First-principles data

GGA-PBEsol run on TiMnRhGe (F-43m, cubic), +1.6% biaxial strain parallel to (001) finished: lowest zone-center optical phonon frequency (negative if imaginary) = 202.8 cm^-1
HSE06 run on K3Rh3TeSe5 (Cm, monoclinic) finished: mean bond length at the Se site for 3-fold coordination = 2.535 angstrom, mean bond length at the Te site for 3-fold coordination = 2.617 angstrom
LDA run on SnPbGe2Te6 (P312, trigonal) finished: lowest zone-center optical phonon frequency (negative if imaginary) = 11.87 cm^-1
r²SCAN run on Li2InAlSeS3 (P1, triclinic) (remark: doubtful) finished: hole conductivity effective mass (directional harmonic mean) = 0.775 m0
GGA-PBEsol run on Ti5VAl2C4 (P-3m1) finished: resistivity ρ at 300 K = 21.0 micro-ohm cm
GGA-PBEsol run on Be2Zn3SSe4 (R3m, rhombohedral), external pressure of 6 GPa finished: lowest zone-center optical phonon frequency (negative if imaginary) = 37.27 cm^-1, average high-frequency dielectric constant = 6.600, mean long-wavelength refractive index = 2.569, double refraction (n_e − n_o) = 0.026
GGA-PBEsol run on MgZn3S2Te2 (R3m, rhombohedral) finished: formation energy = -0.71 eV per atom
PET-OMat-S (machine-learned potential) run on NbMn (Pm-3m, cubic) finished: cell volume per atom = 14.5 Å^3/atom
GGA-PBEsol run on Ca6PtAg (Amm2, orthorhombic) (remark: without LO-TO splitting) finished: highest optical phonon frequency at Γ = 197 cm^-1
PET-MAD-S 1.6+D3(BJ) (machine-learned potential) run on B5N4Sb (I-4, tetragonal) finished: elastic stiffness coefficient c44 = 216.5 GPa, ν_H = 0.177, hardness (Vickers, empirical estimate) = 25.02 GPa, polycrystalline longitudinal sound velocity = 9.374 km s⁻¹, aggregate shear-wave velocity V_S = 5.874 km s⁻¹, elastic Debye temperature θ_D = 962.3 K
RS-DDH run on ZnCd2Se3 (P3m1, trigonal), uniaxial strain ∥ [0001]: -3%, transverse dimensions constant finished: calculated smallest valence-to-conduction band gap at the same k-point = 1.758 eV; vs expt.: unstrained ZnCd2Se3 (alloy, P63mc): band gap 1.99 eV (295 K, photoluminescence)
GGA-PBEsol run on Hf3FeAl4 (P4/mmm, tetragonal) finished: lowest zone-center optical phonon frequency (negative if imaginary) = 69.13 cm^-1